PbCl2-type ThS2 (Pnma): calculated and measured properties

Formation energy: calculated: r2SCAN-L -2.267 eV/atom; r2SCAN+rVV10 -2.329 eV/atom; HSE06+D3 -2.341 eV/atom; DFT (PBEsol) -2.057 eV/atom; DFT (PBE) -2.005 eV/atom; r2SCAN meta-GGA -2.302 eV/atom; OFR2 -2.163 eV/atom; r2SCANh -2.363 eV/atom; HSE06 hybrid DFT -2.229 eV/atom; PBE0 -2.267 eV/atom; revPBE -1.917 eV/atom; HSEsol -2.276 eV/atom; PET-OMat (a learned potential that was trained on PBE), at its own relaxed structure and not DFT's -1.984 eV/atom; DFT-LDA -2.109 eV/atom | expt.: -626.3 kJ/mol, or -2.164 eV/atom (formation enthalpy, 298 K)
Volume: calculated: DFT (PBE) 22.56 Å³/atom; rVV10 23.19 Å³/atom; HSE06 hybrid DFT 22.3 Å³/atom; vdW-DF2 24.53 Å³/atom; r2SCANh 22.57 Å³/atom; r2SCAN0 22.47 Å³/atom; vdW-DF-cx 21.89 Å³/atom; r2SCAN+D4 22.4 Å³/atom; PBE0 22.32 Å³/atom; DFT-LDA 21.27 Å³/atom; optB86b-vdW 22.2 Å³/atom; BLYP 24.11 Å³/atom; r2SCAN meta-GGA 22.63 Å³/atom; DFT (PBEsol) 21.66 Å³/atom | expt.: 22.29 Å³/atom (diffraction)
Cohesive energy: calculated: r2SCAN meta-GGA 6.25 eV/atom; r2SCAN+rVV10 6.5 eV/atom | expt.: 6.15 eV per atom (heats of formation)